Computed values

tetragonal KCuF2 (I-42d) / HSE06 / volume: 16.4 Å³ per atom
orthorhombic Zr4Nb4SnGe3 (Amm2) / r2SCAN / volume: 19.3 Å³ per atom
CsCoS2 (Immm), -3.6% uniaxial strain along [001] / r2SCAN / volume: 28.7 Å³ per atom
orthorhombic Cd3Hg3Se2Te4 (C222) / SG4 / volume: 32.4 Å³ per atom
hexagonal Li7Sb (P-6m2) / r2SCAN / volume: 19.1 Å³ per atom
tetragonal TaPt6Sn (P4/mmm) / HISS / volume: 15.7 Å³ per atom
rhombohedral PbSnSSe (R3m), ε_[1-100] = +0.8%, uniaxial / CHGNet 0.3.0 (machine-learned potential) / volume: 27.4 Å³ per atom
BaHfP2O8 (P-3m1) / MACE-MPA-0 (machine-learned potential) / volume: 15.7 Å³ per atom
cubic ReO3 / r2SCAN / volume: 13.1 Å³ per atom [measured: volume 13.02 Å³/atom (diffraction)]
tetragonal TiMoWAl (P4mm) / PET-OMat-S (machine-learned potential) / volume: 15.9 Å³ per atom
tetragonal Sr4Ir4AlGaSi2 (I4mm) / r2SCAN / volume: 23.5 Å³ per atom
monoclinic Ba2LaTaO6 (C2/m) / vdW-DF2 / volume: 17.4 Å³ per atom
cubic BaSrPb (F-43m) / PBEsol / volume: 45.8 Å³ per atom
LaLuCu2O2Se2 (P4mm), +2% biaxial strain in the (100) plane / r²SCAN+D4 / volume: 17.2 Å³ per atom
Ga7P3As3Sb (R3m) / PBEsol / volume: 22.3 Å³ per atom
TeSe3O (P1), +1% biaxial strain in the (010) plane / MACE-MPA-0 (machine-learned potential) / volume: 28.9 Å³ per atom
trigonal SnGeCO6 (P312) / revPBE0 / volume: 9.0 Å³ per atom
tetragonal Ag2CuTaTe4 (P-42m), under an applied pressure of 6 GPa / vdW-DF2 / volume: 28.3 Å³ per atom
tetragonal SrS3 (P-421m) / PET-OMAD-S (machine-learned potential) / volume: 21.3 Å³ per atom
rhombohedral Sn2Ge3 (R3m) / r2SCAN / volume: 27.6 Å³ per atom
hexagonal Nb4C2SnS (P-6m2) / HSE06 / volume: 14.6 Å³ per atom
rhombohedral CaFeF6 (R-3) / PBEsol (remark: doubtful: two programs disagree under PBEsol) / volume: 15.5 Å³ per atom
Ag8TeSe3 (P1) / PBEsol / volume: 19.8 Å³ per atom
NbNi2 (Fd-3m) / HSEsol / volume: 12.3 Å³ per atom